First-principles data

Compound, Space group, Case, Method, Result, observed
TlScZrS6, "C2/m, no. 12", -, DFT-HSE06, calculated minimum vertical gap between the valence and conduction bands 1.87 eV, -
KBiZrS4, P-1, -, r2SCAN+rVV10, calculated minimum vertical gap between the valence and conduction bands 2.14 eV, -
BaAgF4, "I4/mcm, no. 140", -, r2SCAN+rVV10, calculated minimum vertical gap between the valence and conduction bands 1.43 eV, -
CsMn2F6, "Pmmm, no. 47", -, r2SCAN+U, calculated minimum vertical gap between the valence and conduction bands 1.13 eV, -
Li5AgO4, "I-4, no. 82", -, r2SCANh, calculated minimum vertical gap between the valence and conduction bands 3.02 eV; theoretical density 3.61 g/cm³, -
TlTa(BO3)2, "P-3, no. 147", -, DFT-HSE06, calculated minimum vertical gap between the valence and conduction bands 4.61 eV, -
Be2BPN4, "I-4, no. 82", -, DFT-HSE06, calculated minimum vertical gap between the valence and conduction bands 5.10 eV, -
KSrNbO4, "P-1, no. 2", -, DFT-HSE06, calculated minimum vertical gap between the valence and conduction bands 5.93 eV, -
bismuth selenide (Bi2Se3), "R-3c, no. 167", no spin, r2SCAN+rVV10, calculated minimum vertical gap between the valence and conduction bands 1.09 eV, "Bi2Se3 (quintuple-layer structure, R-3m): band gap 0.3 eV (ARPES)"
Cs3PtI, "P-6m2, no. 187", -, DFT-HSE06, calculated minimum vertical gap between the valence and conduction bands 2.99 eV, -
La2FeMoO8, I-4, -, r2SCAN+U, calculated minimum vertical gap between the valence and conduction bands 0.53 eV, -
δ-potassium hexafluoroaluminate, -, -, DFT-r2SCAN, calculated minimum vertical gap between the valence and conduction bands 7.42 eV, -
CdAs2Te2, C2221, -, DFT-HSE06, calculated minimum vertical gap between the valence and conduction bands 1.71 eV, -
Gd5Ru2O12, "C2/m, no. 12", -, DFT-r2SCAN, calculated minimum vertical gap between the valence and conduction bands 1.18 eV, -
LiMn4CrO8, Cm, -, r2SCAN+U, calculated minimum vertical gap between the valence and conduction bands 1.08 eV, -
MnPt3O6, Cmmm, -, DFT-PBEsol, calculated minimum vertical gap between the valence and conduction bands 0.37 eV, -